Simulation summary

1. chromium dinitride in P6$_{3}$/mmc: DFT-r2SCAN K$_{0}$ 345 GPa [measured: bulk modulus = 286 GPa (in situ high-pressure X-ray diffraction)]
2. Nb8Rh23Pt in P4/mmm: DFT-r2SCAN K$_{0}$ 275 GPa
3. Hf6GaSb2 in P-62m: DFT-PBEsol K$_{0}$ 131 GPa
4. Ba$_{5}$(BO$_{3}$)$_{3}$(CN) in C222$_{1}$: DFT-r2SCAN K$_{0}$ 66 GPa
5. Ba3HfTa4O15 in P4/mbm: DFT-r2SCAN K$_{0}$ 175 GPa
6. CaAcHg2 in Fm-3m: DFT-r2SCAN K$_{0}$ 47 GPa
7. Y$_{12}$Ni$_{6}$Sb in Im-3: DFT-r2SCAN K$_{0}$ 60 GPa
8. Ba5Bi3O in I4/mcm: r2SCAN+rVV10 K$_{0}$ 29 GPa
9. ZrTi$_{5}$N$_{4}$ in C2/m: DFT-r2SCAN K$_{0}$ 212 GPa
10. CuPdO$_{2}$ in Pmmm: DFT-r2SCAN K$_{0}$ 174 GPa
11. NiFeV$_{4}$O$_{12}$ in C2: r2SCAN+U K$_{0}$ 67 GPa
12. fcc praseodymium in Fm-3m: DFT-r2SCAN K$_{0}$ 32 GPa [measured: Pr (P63/mmc): bulk modulus = 30.6 GPa]
13. rubidium chromate in Pnma: r2SCAN+rVV10 K$_{0}$ 32 GPa
14. Mg$_{2}$Sn$_{2}$SbP$_{3}$ in C2: r2SCAN+rVV10 K$_{0}$ 57 GPa
15. Sr3FeTiO7 in I4mm: DFT-r2SCAN K$_{0}$ 146 GPa
16. Ti$_{2}$Ge in P-62m: DFT-PBEsol K$_{0}$ 143 GPa
17. Y$_{6}$BiSe$_{4}$ in Cmcm: r2SCAN+rVV10 K$_{0}$ 77 GPa
18. CrRhAs in P-62m: DFT-r2SCAN K$_{0}$ 161 GPa
19. Ca$_{5}$P$_{8}$ in C2/m: DFT-r2SCAN K$_{0}$ 56 GPa
20. Y3Te2 in Pnma: DFT-r2SCAN K$_{0}$ 66 GPa
21. Ti$_{2}$AlB$_{2}$ in P-6m2: DFT-r2SCAN K$_{0}$ 166 GPa
22. VAl$_{8}$ in I4/mmm: DFT-r2SCAN K$_{0}$ 97 GPa
23. PdAg$_{2}$Au$_{2}$ in P-1: DFT-r2SCAN K$_{0}$ 136 GPa
24. C49 zirconium disilicide: DFT-r2SCAN K$_{0}$ 130 GPa